Simulation summary

According to r2SCAN, Al<sub>2</sub>Si<sub>2</sub>O<sub>7</sub> (010) (C2/m) (12.2 Å thick) has a conduction band minimum below the vacuum level of 2.51 eV.
According to HISS, Pb<sub>2</sub>O<sub>3</sub> (001) (Pnma) (5.9 Å thick) has a conduction band minimum below the vacuum level of 3.46 eV.
At the HSEsol level, Bi<sub>Te</sub> in a sheet of TeSe<sub>2</sub> (site fraction 1/12) (remark: doubtful: the cells may differ in a second way, such as a distortion that only some of them made, so their differences needn't come from the stated change) shows a conduction band minimum below the vacuum level of 4.26 eV.
At the rMS-RPBEl level, TlCdSb (010) (Pnma) (7.4 Å thick) shows a conduction band minimum below the vacuum level of 3.80 eV.
At the HISS+SOC level, LaYCu<sub>2</sub>O<sub>4</sub> (11-20) (P-3m1) (5.5 Å thick) shows a conduction band minimum below the vacuum level of 1.30 eV.
At the rVV10 level, a 2D sheet of Cu<sub>2</sub>CrS<sub>4</sub> (P-42m) (1L) shows a conduction band minimum below the vacuum level of 5.20 eV.
According to PBEsol+SOC, the (11-20) surface of SrCrF6 (R-3m) (3.6 Å film) has a conduction band minimum below the vacuum level of 6.68 eV.
According to PBEsol+U, wolframite-type InVO<sub>4</sub> (001) (P2/c) (9.8 Å thick) has a conduction band minimum below the vacuum level of 4.82 eV.
According to HISS, CsClF (110) (I4/mmm) (9.0 Å thick) has a conduction band minimum below the vacuum level of 2.00 eV.
At the HISS level, BeGeN<sub>2</sub> (100) (Pna2<sub>1</sub>) (10.3 Å thick) shows a conduction band minimum below the vacuum level of 3.37 eV.
At the PBEsol level, the (10-10) surface of Rb2LiRhBr6 (P-3m1) (18.9 Å film) shows a conduction band minimum below the vacuum level of 3.74 eV.
At the vdW-DF3-opt2 level, ZnAl<sub>4</sub>As<sub>4</sub>Se (11-20) (R3m) (6.0 Å thick) shows a conduction band minimum below the vacuum level of 5.00 eV.
According to r²SCAN+rVV10, a 2D sheet of CrSeBr (P3m1) (2-layer) (remark: doubtful) has a conduction band minimum below the vacuum level of 4.01 eV.
According to optB86b-vdW, a sheet of Bi2Sb2Se3Te3 has a conduction band minimum below the vacuum level of 5.08 eV.
At the r2SCAN level, Ca<sub>2</sub>PbSnO<sub>6</sub> (010) (P2<sub>1</sub>/c) (8.7 Å thick) shows a conduction band minimum below the vacuum level of 5.09 eV.
According to PBEsol, ScCuSnSe<sub>2</sub>Te (110) (Cmcm) (11.3 Å thick) has a conduction band minimum below the vacuum level of 4.48 eV.
According to LDA+SOC, the (110) surface of Cs2NaScH6 (Fm-3m) (9.4 Å film) has a conduction band minimum below the vacuum level of 2.75 eV.
At the PBEsol level, LaCoO<sub>3</sub> (100) (Pnma) (5.3 Å thick) shows a conduction band minimum below the vacuum level of 4.27 eV.
At the r²SCAN+D3(BJ) level, a sheet of In2Sb4Se4Te5 (Cm) (2 layers) shows a conduction band minimum below the vacuum level of 4.82 eV.
At the HSE06 level, MgCuP (11-20) (P6<sub>3</sub>mc) (5.9 Å thick) (remark: doubtful: the cells may differ in a second way, such as a distortion that only some of them made, so their differences needn't come from the stated change) shows a conduction band minimum below the vacuum level of 3.20 eV.
According to r2SCAN, the (010) surface of AgGaO2 (Pna21) (7.1 Å film) has a conduction band minimum below the vacuum level of 5.29 eV.
According to r2SCAN, NdO<sub>2</sub> (010) (C2/m) (8.0 Å thick) has a conduction band minimum below the vacuum level of 2.06 eV.
At the r2SCAN level, Y<sub>2</sub>SSe<sub>2</sub> (010) (Immm) (11.2 Å thick) shows a conduction band minimum below the vacuum level of 3.96 eV.
At the r2SCAN level, the (11-20) surface of RbAuTe (P63/mmc) (4.7 Å film) shows a conduction band minimum below the vacuum level of 1.92 eV.
According to WC, a 2D sheet of GeSe (R-3m) (4-layer) has a conduction band minimum below the vacuum level of 4.17 eV. Measurements on GeSe (Pnma) find an electron affinity of 4.27 eV (ionisation energy less the band gap).
At the optPBE-vdW level, Na<sub>2</sub>CrO<sub>4</sub> (100) (I-42m) (5.5 Å thick) shows a conduction band minimum below the vacuum level of 3.35 eV.
According to r2SCAN, the (001) surface of rutile MgF2 (P42/mnm) (13.8 Å film) has a conduction band minimum below the vacuum level of 1.23 eV.
According to HSE06, SrO<sub>3</sub> (100) (Aea2) (14.7 Å thick) has a conduction band minimum below the vacuum level of 0.80 eV.
At the r2SCAN level, Al<sub>Ge</sub> in a sheet of GeO (dopant: Al, 12.5%) (remark: doubtful) shows a conduction band minimum below the vacuum level of 3.14 eV.
According to PBEsol, the (010) surface of Ca2GeS4 (Fddd) (12.1 Å film) has a conduction band minimum below the vacuum level of 3.94 eV.
According to HSE06, the (110) surface of Al3PAs2 (Cmc21) (11.9 Å film) has a conduction band minimum below the vacuum level of 3.59 eV.
According to HSE06, Mg<sub>2</sub>CdSe<sub>3</sub> (010) (Cc) (19.0 Å thick) has a conduction band minimum below the vacuum level of 3.74 eV.